Q: What does PBE give for ordered TaAs₀.₅P₀.₅ in No. 44 (-3% equibiaxial strain in (001), other strain components zero)?
A: The electronic DOS in a window of about ±0.2 eV centered on the Fermi energy is 0.131 states/eV per atom, the strain energy per atom is 48.78 meV atom⁻¹ and the mean in-plane stress (negative in compression) is -16.55 GPa.

Task: estimate the rigid-ion Morse (force field) result for titanium dioxide-II in No. 60 (-0.5% [001] uniaxial strain).
Answer: average volume per atom 10.4 Å³ per atom
Experiment gives unstrained TiO2 (P42/mnm) a volume of 10.41 Å³/atom (diffraction).

Q: What does PBEsol give for SiSn in P3m1?
A: The unit-cell parameter a is 4.241 Å, the cell parameter along the c axis is 10.36 Å, the crystal density is 4.532 g/cm3, the mean nearest-neighbour distance is 2.512 Å and the minimum Sn–neighbor distance d_min is 2.596 Å.

Q: What does PBEsol give for Nb in Im-3m?
A: The electronic DOS in a window of about ±0.2 eV centered on the Fermi energy is 1.492 states/eV per atom, the average vF is 5.706 10⁵ m/s and the structural energy difference ΔE relative to the fcc phase is -344.5 meV atom⁻¹.